DFT results

[MACE-MPA-0 (machine-learned potential)] CrPd9Ag2 (P4/mmm), Mo substitutional on Cr, 1 in 4 (remark: not the ground state): ΔE_sub = -0.25 eV
[PBEsol] Sc4Pd2AuIn (R-3m): electronic DOS in a window of about ±0.4 eV centered on the Fermi energy = 0.805 states/eV per atom
[AM05] Sn4Ge3Si3 (Cm), Bi substituting for Ge (site 1 of 3), 1 in 9: electronic DOS in a window of about ±0.4 eV centered on the Fermi energy = 0.200 states/eV per atom
[vdW-DF-C09] La2Ir3NiP4 (P-4m2), neutral La vacancy, 40-atom cell, from the pure elements (remark: doubtful: it includes the strain energy of another functional's geometry): E_f = 5.73 eV
[PBEsol] ordered Si0.5Ge0.5 (C2): calculated band gap Eg = 0.38 eV; vs experimental value: Si0.5Ge0.5 (alloy, amorphous): optical gap = 1.45 eV (film, hydrogenated a-Si,Ge:H, about 50 at.% Ge, glow discharge, Tauc plot)
[LDA] ordered Cd0.375Zn0.625Te (Pmm2), I substitutional on Te (site 5 of 6), 1 in 16 (remark: doubtful: it includes the strain energy of another functional's geometry): ΔE_sub = 0.46 eV
[r2SCAN] CsClF6 (R-3m), Se substituting for Cl, 1 in 4: calculated max. energy gap near EF = 1.345 eV, calculated highest occupied to lowest unoccupied eigenvalue gap = 0.910 eV
[LDA] Bi2AsSe (R-3m), (11-20) surface, 10.2 Å film: electron work function = 4.50 eV
[PBEsol] Sr4Mg5La (P4/mmm): bulk modulus B0 = 24 GPa
[vdW-DF] La2GeI2 (R-3m), P substitutional on Ge, 1 in 7 (remark: doubtful): net magnetic moment of the simulation cell (spin only) = 0.093 μB, maximum spin magnetic moment on a single atom = 0.006 μB
[PBEsol] SmSF (P4/nmm): electronic DOS in a window of about ±0.4 eV centered on the Fermi energy = 2.354 states/eV per atom, spin polarization near the Fermi level = 95.79 %, maximum spin magnetic moment on a single atom = 5.133 μB
[r2SCAN] TaNbC (P3m1), neutral Ta vacancy, 27-atom cell: average outward displacement of the defect's nearest neighbors = 0.094 Å, maximum displacement of a host atom from its unrelaxed position = 0.094 Å
[HISS] Mg2MnGaN4 (Pmn2_1), (110) surface plane, 8.5 Å film: calculated band gap Eg = 2.47 eV
[PBEsol+DMFT] Fe7Pt (Im-3m), neutral Fe vacancy (next to 8 Fe), 32-atom cell: maximum PM-phase persistent d-shell moment = 2.382 μB, largest unscreened (instantaneous) d-shell local moment = 2.681 μB
[rev-vdW-DF2] ordered Hf0.5Zr0.25Ti0.25N (R-3m), (11-20) surface plane, 6.3 Å film: electron work function = 3.45 eV
[r2SCAN] InGeI3 (Cmcm), (110) surface plane, 16.5 Å film (remark: doubtful: the cells may differ in a second way, such as a distortion that only some of them made, so their differences needn't come from the stated change): surface formation energy = 0.10 J/m^2
[HSE06] CaCu2In (Pmma), (001) surface plane, 7.2 Å film: electron work function = 3.75 eV
[PBEsol] Nb5Mo4Al (P4/mmm), (101) surface plane, 9.5 Å film: surface formation energy = 3.09 J/m^2
[r2SCAN] HfSnO4, (001) slab, about 10 Å thick (on the ordered crystal's own axes): calculated lowest direct band-gap energy E_dir = 2.924 eV
[PBEsol] TiCrMnAl (F-43m): bulk modulus B0 = 151 GPa
[r2SCAN] Mg2HfIn (P4/mmm): unit cell dimension a = 4.326 Å, unit cell dimension c = 4.492 Å
[HSE06] BeAl2SiN4 (I-42m), Pb substitutional on Al, 1 in 16 (remark: doubtful: it includes the strain energy of another functional's geometry): ΔE_sub = 8.19 eV
[PBEsol] FeCoNi (Pnma): net spin moment = 1.53 μ_B/atom; vs experimental value: Fe0.333Co0.333Ni0.333 (alloy, Fm-3m): saturation moment per atom = 1.702 μB (5 K, SQUID magnetometry)
[TASK] Ru2CoNi2Al3 (R3m), neutral Co-on-Ru antisite (8-fold site), 32-atom cell: electronic DOS in a window of about ±0.4 eV centered on the Fermi energy = 0.555 states/eV per atom, spin polarization near the Fermi level = -48.61 %, net magnetic moment of the simulation cell (spin only) = 12.84 μB, maximum spin magnetic moment on a single atom = 2.278 μB